When TaPbSe₂ (space group P6₃/mmc, hexagonal) is calculated with r2SCAN meta-GGA, the V/N is 25 Å³/atom. Measurements on TaPbSe2 (P-6m2) find a volume of 23.96 Å³/atom (diffraction). When C₁₂H₁₂Sb₂S₂ (space group P-1, triclinic) (at 3 gigapascals) is calculated with r²SCAN+D3(BJ), the V/N is 11 Å³/atom. When Ti3NbSi2 (space group Cmmm) is calculated with r2SCAN meta-GGA, the V/N is 16 Å³/atom. We ran DFT (PBEsol) on MgInSnSb (space group P4mm, tetragonal) and found that its V/N is 25 Å³/atom.